Calculated properties

Q: What does PET-OMat-S (machine-learned potential) give for MnAg3 (space group #25)?
A: The bulk modulus B_0 is 86 GPa.

Task: estimate the PBEsol result for Ni5AuZn6 (space group Pmmm) (+1% uniaxial strain along [100]).
Answer: unit-cell edge length a 3.417 angstrom, length of lattice vector b 5.331 angstrom, unit-cell parameter c 8.001 angstrom, calculated density 10.06 g cm⁻³, average nearest-neighbor distance 2.515 angstrom and min. Zn–1NN distance 2.485 angstrom

Task: estimate the GFN1-xTB (tight binding) result for HfGeSi4N8 (space group #216).
Answer: modulus of rigidity (Hill average) 104.5 GPa, Hill-averaged Young's modulus 265.8 GPa, C11 305.0 GPa, C12 137.5 GPa and C44 121.3 GPa

Q: What does MACE-MPA-0+D3(BJ) (machine-learned potential) give for InLiP2O6 (space group #5)?
A: The volume is 12 Å³ per atom.

Task: estimate the PBEsol result for titanium orthosilicate (space group #3) (strained +1.5% in shear between [100] and [001]).
Answer: E_strained − E_unstrained 0.217 meV/atom and τ_shear 0.298 GPa

Task: estimate the PBEsol result for a sheet of TiVPbS6 (on the lattice of TiVSnS6).
Answer: average nearest-neighbor distance 2.360 angstrom, separation of the outermost nuclei along the surface normal 3.342 angstrom and mean distance between the lead site and the 6 closest atoms 2.705 angstrom

Q: What does GW (G₀W₀@LDA) give for cubic barium titanate (under biaxial strain of -1.5% in the (001) plane)?
A: The computed E_gap is 3.1 eV.
In the lab, unstrained BaTiO3 (Pm-3m) shows a band gap of 3.41 eV (thermal gap from high-temperature equilibrium conductivity (above 600 C), conductivity minimum vs PO2).

Task: estimate the PBEsol result for B7N4P3 (space group #160).
Answer: electronic density of states near the Fermi level (within about 0.4 eV) 0.045 states/eV per atom

Q: What does optB88-vdW give for VW2Ge3Si3 (space group I4mm)?
A: The electronic density of states near the Fermi level (within about 0.2 eV) is 0.320 states/eV per atom.

Q: What does PET-OMat-S (machine-learned potential) give for gold (space group #225) (ε_[001] = -0.8%, uniaxial)?
A: The volume is 18 Å³ per atom.
Measurements on unstrained Au (Fm-3m) find a volume of 16.96 Å³/atom (diffraction).

Q: What does LDA give for CaCdSSe (space group Pmm2)?
A: The electron band mass is 0.22 m₀.

Q: What does HSE06 give for a 2D sheet of HfSSe (constrained to the PtSSe lattice)?
A: The computed E_gap is 1.2 eV.

Q: What does PBEsol give for MnNiBi2 (space group #164)?
A: The electronic density of states near the Fermi level (within about 0.2 eV) is 0.691 states/eV per atom, the spin polarisation of the electronic states near the Fermi level is -29.80 % and the maximum local spin moment is 3.661 Bohr magnetons.

Q: What does BLYP give for CPb3 (space group #115) (remark: doubtful: it includes the strain energy of another functional's geometry)?
A: The ΔE_f is 0.8 eV atom⁻¹.

Q: What does PET-OMAD-S (machine-learned potential) give for Pb2ZrSnO6 (space group #25) (under biaxial strain of +1.2% in the (010) plane)?
A: The E_strained − E_unstrained is 2.965 meV/atom and the mean in-plane normal stress in the tension-positive convention is 2.762 GPa.

Task: estimate the PW91 result for ScZnAlO4 (space group #160).
Answer: ΔE_f -2.9 eV atom⁻¹

Task: estimate the HSE06@PBE result for InGaO3 (space group #161).
Answer: computed E_gap 2.9 eV
As measured, InGaO3 (β-Ga2O3 type, C2/m) has a band gap of 3.3 eV (approximate).

Task: estimate the HSE06@PBE result for AuAlAsI (space group R3m) (-0.8% biaxial strain in the (0001) plane).
Answer: computed min. direct gap 1.672 eV

Task: estimate the vdW-DF-cx result for LiLa4CuO8 (space group #65).
Answer: electron band mass 2.61 m₀

Q: What does PBEsol give for L12 MgAg3 (space group #221) ((001)-plane biaxial strain: +1.5%, cell clamped out of plane)?
A: The average nearest-neighbor distance is 2.906 angstrom, the min. Mg–1NN distance is 2.906 angstrom and the maximum first-shell Mg–neighbour separation r_max is 2.928 angstrom.

Task: estimate the r²SCAN result for ordered Ge0.75Sn0.25 (space group #65).
Answer: volume 21 Å³ per atom

Task: estimate the PBE result for PbGeSi14 (space group #111).
Answer: ΔE_f 0.1 eV atom⁻¹

Task: estimate the r²SCAN result for IrCu3Al8 (space group C222) (+1.5% biaxial strain in the (010) plane).
Answer: unit-cell edge length a 4.933 angstrom, length of lattice vector b 8.366 angstrom, unit-cell parameter c 8.736 angstrom, calculated density 5.515 g cm⁻³, average nearest-neighbor distance 2.538 angstrom and min. Ir–1NN distance 2.467 angstrom

Task: estimate the r²SCAN+rVV10 result for La3LuO6 (space group #8).
Answer: volume 15 Å³ per atom

Q: What does rev-vdW-DF2 give for ordered MoSe0.25Te1.75 (space group #156) (under biaxial strain of +1% in the (0001) plane)?
A: The unit-cell edge length a is 3.540 angstrom, the unit-cell parameter c is 27.72 angstrom, the calculated density is 7.486 g cm⁻³, the average nearest-neighbor distance is 2.708 angstrom, the min. Te–1NN distance is 2.731 angstrom and the maximum first-shell Te–neighbour separation r_max is 2.741 angstrom.

Task: estimate the PBE result for a 2D sheet of ReSSe.
Answer: vacuum work function 4.4 eV

Q: What does revTPSS give for manganese antimonide (space group #194)?
A: The volume is 19 Å³ per atom.
Measurements on MnSb (P63/mmc) find a volume of 21.26 Å³/atom (diffraction).

Task: estimate the AM05 result for La2MnSnO6 (space group #12).
Answer: maximum local spin moment 4.391 Bohr magnetons

Task: estimate the GW (G₀W₀@PBE) result for ZrTi3O8 (space group C222).
Answer: computed E_gap 3.7 eV

Task: estimate the PBEsol result for NbMo (space group #65).
Answer: wavenumber of the lowest-lying optical phonon at the Brillouin zone centre (negative if imaginary) 196.2 cm⁻¹

Task: estimate the PBE+U+D3(BJ) result for Mg5ZnSe6 (space group #123).
Answer: harmonic average of the effective mass of holes over crystal directions 0.487 m₀, modulus of rigidity (Hill average) 46.89 GPa, Hill-averaged Young's modulus 114.6 GPa, C11 130.8 GPa and C12 39.99 GPa

Q: What does PBEsol give for a 2D sheet of ordered W0.5Mo0.5S2 (uniaxially strained by +1.5% along a shortest lattice vector, transverse dimensions unchanged)?
A: The E_strained − E_unstrained is 2.625 meV/atom and the uniaxial membrane stress (negative in compression) is 2.085 N/m.